Simulation summary

Task: estimate the the study of a defect (r2SCAN, against HSE06's band edges, with one trapped carrier's self-interaction removed) result for a sodium interstitial defect in La₆WO₁₂ (R-3, rhombohedral).
Answer: defect's formation energy in mid-gap, under the growth that favours it -0.02 eV and mid-gap cost of interstitial Na from its element -0.74 eV

Q: What does HSE06, of the electrons alone, at long wavelengths give for Bi4Ta2O11 (P-1)?
A: The birefringence is 0.079 and the refractive index is 2.280.

Task: estimate the an optimally tuned hybrid (PBE-based, with a spin-orbit correction) result for SrCu₂GeS₄ (P3₂21, trigonal).
Answer: computed excess of the least direct gap over the band gap, by the optimally tuned hybrid 0.02 eV

Task: estimate the RPBE result for the Sr₂Rh₃Cu(10-11) surface (R-3m, rhombohedral).
Answer: adsorption energy of CO by RPBE -2.50 eV

Task: estimate the r²SCAN result for the (20-1) surface of Y2Nb2C3 (C2/m).
Answer: work function 2.80 eV

Task: estimate the r²SCAN result for the Mg₅NbRh₆(100) surface (Cmmm, orthorhombic).
Answer: surface energy 1.81 J/m2

Q: What does r2SCAN+rVV10 give for Ba₂Ca₂Bi₂S (I4/mmm, tetragonal)?
A: The density is 5.31 g/cm³, the energy above competing phases is -31 meV/atom and the cohesive energy is 4.00 eV/atom.

Task: estimate the r2SCAN+rVV10 result for a neutral vacancy on the oxygen sublattice in La₂CoGaO₆ (R-3, rhombohedral) (O-rich).
Answer: formation energy 4.70 eV

Task: estimate the r²SCAN result for the AgScSe₂(10-17) surface (R3m, rhombohedral).
Answer: surface energy 0.48 J/m2

Task: estimate the r2SCAN+rVV10 result for the BiTa₃O₉(10-2) surface (P2₁/m, monoclinic) (remark: about 0.7 eV more on a face of like energy).
Answer: semilocal electron affinity 3.97 eV and semilocal ionisation energy 7.38 eV

Q: What does r2SCAN+rVV10 give for the AsTe(210) surface (Fm-3m, cubic)?
A: The surface energy is 0.43 J/m2.

Q: What does an estimate of Ce³⁺'s light (r2SCAN+U ΔSCF and a learned potential's force constants, scaled to measurement) give for collinsite (Ca₂Mg(PO₄)₂·2H₂O)?
A: The estimated energy of Ce³⁺'s 5d-4f emission is 3.64 eV.

Experimentally, LiNbO3 (R3c) has a band gap of 3.88 eV (UV absorption edge).
Q: What does an optimally tuned hybrid with spin-orbit coupling give for ferroelectric LiNbO₃ (R3c, rhombohedral)?
A: The computed band gap is 5.57 eV.

Task: estimate the r²SCAN result for Ti₄TcMn (Pmmn, orthorhombic).
Answer: elongation of the equilibrium shape 1.03, flatness of the equilibrium shape 1.006, mean surface energy of the equilibrium shape 2.10 J/m², formation energy of a 5 nm particle 0.029 eV per atom and sphericity of the equilibrium shape 0.94

Task: estimate the r²SCAN result for PrPd₂Cu₂Ag (Imm2, orthorhombic).
Answer: shear modulus 45 GPa and Young's modulus 121 GPa

Task: estimate the r²SCAN result for the Ca₂ZnAs₂(010) surface (Cmc2₁, orthorhombic).
Answer: surface energy 0.86 J/m2

Q: What does r²SCAN give for YFe₄P₂ (P4₂/mnm, tetragonal)?
A: The computed band gap is 0.00 eV.

Task: estimate the r²SCAN result for BiGaO3 (Pcca).
Answer: formation energy -1.67 eV/atom

Task: estimate the HSE result for Be₂Sn₂As₃P (C2, monoclinic).
Answer: formation energy -0.26 eV/atom

Task: estimate the r2SCAN+rVV10 result for a neutral vacancy on the antimony sublattice in InSbS₃ (Pnma, orthorhombic).
Answer: change of the net moment by a vacancy 1 μB

Task: estimate the r²SCAN result for the Pd₂HfGa(10-13) surface (P6₃/mmc, hexagonal).
Answer: surface energy 1.73 J/m2

Task: estimate the the study of a defect (r2SCAN+rVV10, against HSE06's band edges) result for a zinc interstitial defect in ordered Sb₂Se₀.₇₅S₂.₂₅ (P-1, triclinic).
Answer: defect's formation energy in mid-gap, under the growth that favours it 0.95 eV and interstitial's formation energy in mid-gap, from its element -0.46 eV

Q: What does r2SCAN+rVV10 give for a neutral O vacancy in AgCr(SO4)2 (C2/m)?
A: The change of the net moment by a vacancy is 0.00 μB.

Q: What does HSEsol give for Rb₂₄BaCd₇I₄₀ (I-4m2, tetragonal)?
A: The computed band gap with spin-orbit coupling is 3.37 eV, the density is 4.20 g/cm³ and the energy above competing phases is 36 meV/atom.

Task: estimate the r2SCAN+U result for Ni₂Te₃O₈ (C2/c, monoclinic).
Answer: bulk modulus 57 GPa

Q: What does r2SCAN+rVV10 give for the TaVB₄(11-24) surface (P6/mmm, hexagonal)?
A: The work function is 4.51 eV.

Q: What does r2SCAN+U give for the LiTaO₂(0001) surface (P6₃/mmc, hexagonal)?
A: The ionization energy is 1.60 eV.

Q: What does PET-MAD, on structures that it relaxed and DFT didn't give for the (10-10) surface of Ni2SbTe (P-6m2) (remark: on the Sb side of (10−10), next to Ni)?
A: The barrier to splitting gaseous H2 by a learned potential, which relaxed the structures is 0.23 eV, the transition-state energy for splitting H2 by a learned potential, which relaxed the structures is 0.23 eV and the energy of H2's fragments side by side by a learned potential, which relaxed the structures is 0.18 eV.

Task: estimate the r²SCAN result for the BiTiRuO₆(0001) surface (P312, trigonal) (remark: may be polar).
Answer: surface energy 1.13 J/m2

Q: What does r2SCAN+U give for the Li₃Ti₂V₃O₁₀(213) surface (P-1, triclinic)?
A: The adsorption energy of H2O on a metal or metalloid ion is -0.84 eV, the adsorption energy of CO on a metal or metalloid ion is -0.82 eV and the adsorption energy of CO on a metal or metalloid ion less that of H2O is 0.02 eV.

Q: What does r²SCAN give for Zr₃ZnC (Pm-3m, cubic)?
A: The volume is 18.3 Å³/atom.

Q: What does r2SCAN+D4 give for the GeSiTe₃(10-13) surface (P-31m, trigonal)?
A: The work function is 4.91 eV.